DFT results

| crystal | space group | method | bulk elastic modulus [GPa] | lab value |
|---|---|---|---|---|
| PbTi3N | Pm-3m, No. 221 | r2SCAN | 140 | - |
| ScFeZn7O10 | Pm, No. 6 | r2SCAN+U | 155 | - |
| Rh4Mn4C | I4/mmm, No. 139 | r2SCAN | 178 | - |
| Mn2Ca2LiP3 | P63/mmc, No. 194 | r2SCAN | 58 | - |
| MnNi3Al4 | R-3m | r2SCAN | 129 | - |
| YB4 (yttrium tetraboride) | P4/mbm, No. 127 | r2SCAN | 184 | bulk modulus = 185 GPa (powder, high-pressure X-ray diffraction) |
| GaTlAs2 | I-42d, No. 122 | r2SCAN+rVV10 | 60 | - |
| CoFe2 | P4/mmm, No. 123 | r2SCAN | 195 | - |